Computed values

Bi2FeBa3O9 (space group P-3m1) by PBEsol → transverse acoustic velocity vT in polycrystalline form 2.840 km/s, Debye characteristic temperature from elastic data 384.7 K
Bi2Ba3 (space group P-3m1), on the lattice of Sr3Bi2 by PBEsol (remark: without LO-TO splitting) → highest-frequency Γ mode without LO–TO splitting 120 cm-1
NbTaTi2N4 (space group I4/mmm) by HSE06 → volume 10.0 Å^3/atom
TiMg2O4 (space group Imma) by PBEsol (remark: without LO-TO splitting) → highest-frequency Γ mode without LO–TO splitting 799 cm-1 [observed: TiMg2O4 (alloy, Fd-3m): highest zone-centre phonon = 728 cm⁻¹ (Raman spectroscopy)]
Ag2PbSTe2 (space group Cmc21) by r2SCAN → lowest optical phonon frequency at Γ (imaginary shown as negative) 20.27 cm-1
Mg2PdIr (space group Fm-3m) by r2SCAN → enthalpy of formation -0.52 eV per atom
RuWNbC3 (space group Amm2) by PET-MAD-S 1.6 (machine-learned potential) (remark: without LO-TO splitting) → highest-frequency Γ mode without LO–TO splitting 594 cm-1
BeLiP (space group R-3m) by PBEsol → volume 13.1 Å^3/atom [observed: BeLiP (P4/nmm): volume = 13.15 Å³/atom (diffraction)]
Pd2Ta (space group Cmcm) by HISS (remark: doubtful) → volume 15.6 Å^3/atom [observed: Pd2Ta (Immm): volume = 15.36 Å³/atom (diffraction)]
MnAgGa (space group P63/mmc) by PET-OMat-S (machine-learned potential) → enthalpy of formation 0.08 eV per atom
VMoIrCu (space group Pmmm) by PBEsol → enthalpy of formation -0.12 eV per atom
CaSrP (space group P2/m) by rVV10 → calculated energy band gap 0.00 eV